DFT results

Calculations on low-pressure BMg₃N₃ with r2SCAN meta-GGA yield an elastic constant C33 of 244.6 GPa, an elastic constant C44 of 30.49 GPa, a Poisson's ratio (Hill average) of 0.330, a longitudinal speed of sound in a polycrystal of 8.320 km/s, a transverse speed of sound in a polycrystal of 4.191 km/s and an elastic Debye temperature of 605.7 K. In the lab, TeZn (F-43m) shows a Poisson's ratio of 0.3 (isotropic average of measured elastic constants), a longitudinal speed of sound of 3.8 km/s (298 K) and a Debye temperature of 223 K. Calculations on TeZn (R3m, #160) with PBE0-1/3 yield an elastic constant C33 of 97.95 GPa, an elastic constant C44 of 21.08 GPa, a Poisson's ratio (Hill average) of 0.285, a longitudinal speed of sound in a polycrystal of 3.859 km/s, a transverse speed of sound in a polycrystal of 2.115 km/s and an elastic Debye temperature of 229.1 K.